The (11-20) surface of CuPt-ordered InGaAs2 (R3m) (8.3 Å film) was studied in MACE-MPA-0 (machine-learned potential), where its surface energy γ equals 0.45 J/m2.
A neutral As vacancy (site 4 of 6) in Zr2As3P (Pm) (24-atom cell, from the pure elements) was studied in DFT-r2SCAN (remark: doubtful: it includes the strain energy of another functional's geometry), where its formation energy equals 2.58 eV.
Be2TeSe (P-4m2, tetragonal) was studied in DFT-PBE, where its calculated Eg equals 1.83 eV.
A Ga atom occupying a Si lattice site (site 1 of 2) in GeSi3O8 (C2, monoclinic) (site fraction 1/12) was studied in optB88-vdW (remark: doubtful: it includes the strain energy of another functional's geometry), where its substitution energy equals 5.35 eV.
A two-dimensional structure of α-molybdenum ditelluride (3-layer slab) was studied in rev-vdW-DF2, where its electron effective mass m* equals 0.58 m_0.
A two-dimensional structure of tungsten sulfoselenide (C2/m, monoclinic) (4-layer slab) was studied in DFT (LDA), where its calculated Eg (direct) equals 1.448 eV. In experiments on WSeS (alloy, P63/mmc), the optical gap is 1.77 eV (1 layer, micro-photoluminescence peak).
WVO4 (Cmmm, orthorhombic) was studied in DFT (LDA), where its volume equals 10.1 A^3/atom.
A Ta atom occupying a W lattice site in WMoSe3Te (P3m1, trigonal) (site fraction 1/4) was studied in r2SCAN+D3(BJ) (remark: doubtful: the moment doesn't fit the electron count, so bands are partly filled on this k-mesh), where its net magnetic moment of the simulation cell (spin only) equals 0.625 Bohr magnetons and its highest spin magnetic moment among all atomic sites equals 0.101 Bohr magnetons.
A slab model of the (0001) surface of silica (thickness ≈ 7 Å, Se substituted for the outermost O) was studied in HSE06@PBE, where its calculated Eg (direct) equals 3.527 eV.
CdZnO2 (Cmmm) was studied in DFT (LDA), where its formation enthalpy equals -1.46 eV per atom.
A neutral Sr vacancy in Sr2HfSnO6 (I4/m) (30-atom cell) was studied in DFT-PBEsol, where its net magnetic moment of the simulation cell (spin only) equals 1.989 Bohr magnetons and its highest spin magnetic moment among all atomic sites equals 0.157 Bohr magnetons.
Within DFT-PBE, the (11-20) surface of L11 CoPt (8.1 Å thin film) is found to have a net magnetic moment μ of 1.16 μB/atom.
Within DFT (LDA), a Bi atom occupying a Mg lattice site in normal spinel magnesium gallate (site fraction 1/4) is found to have a substitution energy of 7.14 eV.
Within PBE+D3(BJ), yttrium oxyiodide (P4/nmm, tetragonal) is found to have a formation enthalpy of -2.96 eV per atom.
Within DFT-HSE06, TaNbTe8 (P422) (remark: doubtful: it includes the strain energy of another functional's geometry) is found to have a mixing enthalpy with respect to P4/mcc NbTe4 and P4/mcc TaTe4 of -3.767 meV per atom.
Within DFT-PBE, B3N2P (Cm, monoclinic) is found to have a minimum nearest-neighbour distance of 1.416 Å.